First-principles data

| crystal | space group | case | functional | remark | result | expt. |
|---|---|---|---|---|---|---|
| Ta4Co7Ge6 | Im-3m, #229 | - | GGA-PBEsol | - | density 11.67 g/cm³; mean distance to the nearest neighbour 2.463 Å; lattice constant a 7.649 Å; mean distance from the Ta site to its 12 nearest neighbours 2.725 Å | - |
| La5Pb3Br | P6_3/mcm, #193 | - | GGA-PBEsol | - | lowest optical phonon at the zone centre (negative if imaginary) 35.14 cm⁻¹ | - |
| AuSn8Sb | C222, #21 | at 2 GPa | r²SCAN | - | calculated band gap 0.00 eV | - |
| β-Sn3N4 | - | +3% equibiaxial strain in (0001) | r2SCAN+D3(BJ) | - | calculated band gap 0.19 eV | unstrained Sn3N4 (Fd-3m): band gap = 1.6 eV (powder, soft X-ray absorption and emission spectroscopy) |
| Bi2InGaO6 | P-3m1, #164 | - | DFT-LDA | - | density 8.087 g/cm³; mean distance to the nearest neighbour 2.197 Å; lattice constant a 3.568 Å; lattice constant c 13.01 Å; mean distance from the Bi site to its 5 nearest neighbours 2.238 Å | - |
| In3SbSeTe5 | Cm, #8 | - | PET-OMAD-S (machine-learned potential) | - | energy of formation -0.24 eV per atom | - |
| EuScAl8 | C2/m, #12 | under uniaxial strain of -0.75% in the [010] direction | DFT-LDA | - | net moment 0.68 μB per atom | - |
| GeS | - | sheet | WC | - | calculated smallest direct gap 1.448 eV | - |
| In3AlO6 | R3 | +0.8% biaxial strain in the (0001) plane | HSE06@PBE | - | calculated band gap 3.44 eV | - |
| YInAlN3 | P3m1, #156 | -3% (0001) biaxial strain, out-of-plane dimension fixed | GGA-PBEsol | - | calculated smallest direct gap 1.576 eV | - |
| Ga6As2PSb3 | P31m, #157 | - | SevenNet-l3i5 (machine-learned potential) | - | bulk modulus 48 GPa | - |
| Ge2OF2 | C2/m, #12 | -0.5% equibiaxial strain in (001) | rev-vdW-DF2 | - | energy relative to the unstrained cell 0.259 meV/atom; mean in-plane stress, positive in tension -0.137 GPa | - |
| rock-salt ScSb | - | - | GGA-PBE | without LO-TO splitting | top optical phonon 207 cm⁻¹ | - |
| rutile TiO2 | P42/mnm | +1.5% biaxial strain in the (001) plane | PBE0 | - | calculated band gap 4.04 eV | unstrained TiO2 (rutile, P42/mnm): band gap = 3.05 eV (crystalline) |
| Ni2Cu3 | C2/m | +1.2% biaxial strain in the (001) plane | r²SCAN | doubtful | density of states within about 0.2 eV of the Fermi level 0.722 states/eV per atom | - |
| Os4Li3Si3 | C2/m, #12 | - | GGA-PBEsol | doubtful | energy of formation -0.05 eV per atom | - |
| CdHgZn2S4 | P3m1, #156 | +2% equibiaxial strain in (10-10) | r²SCAN | - | volume 22.9 Å³ per atom | - |
| InAl2N3 | Cm, #8 | +3% (010) biaxial strain, out-of-plane dimension fixed | GGA-PBEsol | - | mean distance to the nearest neighbour 1.963 Å; shortest distance from N to its first shell of neighbours 1.878 Å; longest distance from N to its first shell of neighbours 2.206 Å | - |
| ZrTe | P-6m2 | - | GGA-PBEsol | doubtful | density of states within about 0.2 eV of the Fermi level 0.145 states/eV per atom | - |
| ScGaP | P-62m, #189 | - | GGA-PBE | doubtful: it includes the strain energy of another functional's geometry | energy of formation -0.64 eV per atom | - |
| Hf3C2 | P6_3/mmc, #194 | - | MACE-MPA-0 (machine-learned potential) | - | volume 15.2 Å³ per atom | - |
| CuAlTe2 | I-42d, #122 | under uniaxial strain of -1.2% in the [110] direction | HSE | - | calculated smallest direct gap 1.970 eV | unstrained CuAlTe2 (chalcopyrite, I-42d): band gap = 2.06 eV (300 K) |
| cubic ZrOS | - | - | GGA-PBEsol | - | static permittivity 17.5 | - |
| Zr2NbN3 | P-3m1, #164 | +3.6% equibiaxial strain in (11-20) | GGA-PBE | - | lattice constant a 3.281 Å; lattice constant c 8.106 Å; density 7.199 g/cm³; mean distance to the nearest neighbour 2.273 Å; shortest distance from Nb to its first shell of neighbours 2.253 Å; longest distance from Nb to its first shell of neighbours 2.318 Å | - |